Crystal & Space group & System & expt. & Method & Remark & Result \\
\hline
monoclinic ZrO2(001) slab & - & film thickness 5.2 Å & ZrO2 (monoclinic, P21/c): mean surface energy 1.9 J/m² (surface enthalpy, derived from calorimetric data) & GGA-PBEsol & - & surface energy per unit area 1.32 J/m^2 \\
trigonal Mg3Zn2CdTe6 & P31m & - & - & GGA-PBEsol & - & hole conductivity effective mass (directional harmonic mean) 0.277 m0; Hill-averaged shear modulus GH 14.40 GPa; polycrystalline Young's modulus (Hill) 38.65 GPa; frequency of the highest optical mode at Γ in the computed cell 256.9 1/cm; MgZnTe2–MgCdTe2 mixing energy (P3m1 endmembers as reference) -3.527 meV/atom; νH 0.342 \\
trigonal MnFeTe2(11-20) slab & P-3m1 & film thickness 4.1 Å & - & GGA-PBE & - & spin polarization P close to the Fermi level -8.19 %; maximum site-projected spin moment 4.063 Bohr magnetons \\
trigonal Ni2GaAl2 & P3m1 & - & - & SevenNet-0 (machine-learned potential) & - & average volume per atom 13.9 Å³/atom \\
monoclinic YSc2GaAlN5 & Cm & - & - & PET-MAD-S 1.6 (machine-learned potential) & - & Hill-averaged shear modulus GH 103.5 GPa; polycrystalline Young's modulus (Hill) 261.6 GPa; frequency of the highest optical mode at Γ in the computed cell 701.4 1/cm; Y3GaAlN5–Sc3GaAlN5 mixing energy (Cm endmembers as reference) 29.11 meV/atom; νH 0.264; polycrystalline longitudinal elastic wave velocity vl 7.930 km/s \\
trigonal BiSb5Te5Se & P3m1 & - & - & DFT-LDA & - & ΔEf -0.13 eV per atom \\
MoN & - & (11-20)-oriented film, approximately 7 Å thick, with Nb on the outermost Mo sites & - & DFT-LDA & - & N(EF) 0.555 states/eV per atom \\
trigonal SrBiSbO6(11-20) slab & P312 & film thickness 5.4 Å & - & GGA-PBEsol & - & surface energy per unit area 0.98 J/m^2 \\
MgCd2ZnTe4 & I-4 & - & - & DFT-LDA & - & electron band mass 0.09 m0 \\
θ-Al2Cu & I4/mcm & Li replacing Cu (Li(Cu)), 1 in every 8 substituted & - & DFT-LDA & - & substitution energy E_sub 0.57 eV \\
orthorhombic In3Al2As2Sb3(100) slab & Imm2 & film thickness 6.7 Å & - & r²SCAN & doubtful: it includes the strain energy of another functional's geometry & surface energy per unit area 0.58 J/m^2 \\
monoclinic MgZn5O6 & Cm & - & - & GGA-PBEsol & - & unit-cell parameter a 11.81 Å; cell parameter along the b axis 3.246 Å; cell length c 7.642 Å \\
monoclinic Pt2PdNiSi4 & Pm & - & - & GGA-PBE & - & unit-cell parameter a 5.491 Å; cell parameter along the b axis 3.544 Å; cell length c 5.975 Å \\
tetragonal BiCuSeO(100) slab & P4/nmm & film thickness 4.0 Å & bulk BiCuSeO (P4/nmm): band gap 0.82 eV (powder, infrared diffuse reflectance) & GGA-PBE & - & calculated bandgap energy 0.43 eV \\
rock-salt PbTe(001) slab & - & film thickness 9.7 Å & PbTe (cubic, Fm-3m): electron affinity 4.6 eV (298 K) & WC & - & E_vac − E_CBM 3.80 eV \\
cubic NiCu(110) slab & Pm-3m & film thickness 9.8 Å & - & GGA-PBEsol & - & near-Fermi-level density of states (DOS, window half-width ≈ 0.2 eV) 1.335 states/eV per atom; spin polarization P close to the Fermi level -57.06 %; maximum site-projected spin moment 0.341 Bohr magnetons \\
Bi2Te3 & - & P replacing Te (P(Te)) (6-fold site) in a sheet, 1 in every 21 substituted & - & GGA-PBE & - & substitution energy E_sub 1.68 eV \\
monoclinic Ag2CuSn(010) slab & Pm & film thickness 20.6 Å & - & MACE-MPA-0 (machine-learned potential) & - & surface energy per unit area 0.61 J/m^2 \\
Bi2SeSCl2 & Pmc21 & - & - & HSE06@PBE & - & calculated bandgap energy 2.31 eV \\
trigonal In3GaTe2Se2 & P3m1 & Sb replacing Se (Sb(Se)) (next to 3 Ga), 1 in every 8 substituted & - & SevenNet-0+D3(BJ) (machine-learned potential) & - & substitution energy E_sub 0.77 eV \\
cubic TiCo & Pm-3m & - & - & EAM (force field) & - & average volume per atom 14.2 Å³/atom \\
FeSi-type RuGe & - & Sb replacing Ge (Sb(Ge)), 1 in every 16 substituted & - & GGA-PBEsol & - & unit-cell parameter a 4.855 Å; average of the 13 shortest interatomic distances from the doping site 2.842 Å; relative change in volume per atom 1.504 % \\
zinc-blende AlAs & F-43m & neutral As vacancy, 32-atom cell, As-rich & - & DFT-LDA & doubtful: it includes the strain energy of another functional's geometry & E_f 4.51 eV \\
rock-salt SrO & - & neutral interstitial H (H(i)), simulation box of 32 atoms & - & GGA-PBE & - & maximum host-atom displacement Δr_max 0.246 Å \\